DSH predicts that a substitutional H impurity at the O site (site 3 of 6) in Ca$_{7}$CuPt$_{2}$O$_{12}$ in No. 5 (substituted fraction x = 1/24) (remark: doubtful) has a calculated largest energy gap near the Fermi level of 4.051 eV. B1WC predicts that a substitutional Mn impurity at the Zn site (site 2 of 2) in MgZn$_{2}$O$_{3}$ in No. 164 (substituted fraction x = 1/16) (remark: doubtful) has a calculated largest energy gap near the Fermi level of 1.606 eV. Measurements on MgZn2O3 (alloy, P63mc) find a band gap of 3.99 eV (film, optical transmission).